formula, space group, system, method, remark, result, measured
D019 WIr3, "P6_3/mmc, No. 194", -, HISS, -, theoretical band gap 0.0 eV, -
Hg2Cd6S7Se, "P3m1, No. 156", -, PBEsol, -, median energy of the optical transitions 4.449 eV, -
β-Mg2P2O7, C2/m, -, HSE06+BSE, -, reflectance at 589 nm 6.961 %; refractive index at 589 nm 1.717, Mg2P2O7 (P21/c): refractive index = 1.602
Ba4AgAuO6, Cmcm, at 20 GPa, r2SCAN, -, volume 15 Å³ per atom, Ba4AgAuO6 (Cmcm) at ambient pressure: volume = 18.22 Å³/atom (diffraction)
InAl4BAs6, "Cm, No. 8", -, PBEsol, doubtful: the gap is so narrow that the bands may be inverted, mean electron effective mass 0.13 electron masses, -
Ta2NbB4, "Immm, No. 71", -, LDA, doubtful: it includes the strain energy of another functional's geometry, formation energy -0.9 eV per atom, -
PdAu2AgIn2, "R3m, No. 160", -, PBEsol, -, density of states within about 0.2 eV of the Fermi level 0.393 states/eV per atom, -
Mn6Al2BC, R-3m, -, PET-OMat-S (machine-learned potential), -, shear modulus (Hill average) 92.77 GPa; Young's modulus (Hill average) 233.4 GPa; elastic constant C11 276.2 GPa; elastic constant C12 90.59 GPa; elastic constant C13 113.9 GPa; elastic constant C33 258.3 GPa, -
Fe5Hg, "Cmmm, No. 65", -, BLYP, -, net magnetic moment 2.0 μB per atom, -
IrAg7, "Fm-3m, No. 225", at a pressure of 9 GPa, r2SCAN+rVV10, -, density of states within about 0.2 eV of the Fermi level 0.366 states/eV per atom, -
LaZnSi, "P-6m2, No. 187", -, LDA, -, density of states within about 0.2 eV of the Fermi level 0.866 states/eV per atom; mean Fermi velocity 3.074 10⁵ m/s; shear modulus (Hill average) 63.86 GPa; Young's modulus (Hill average) 153.4 GPa; elastic constant C11 183.8 GPa; elastic constant C12 46.30 GPa, -
Re4FeAl5, "P4/mmm, No. 123", -, MN15-L, -, theoretical band gap 0.0 eV, -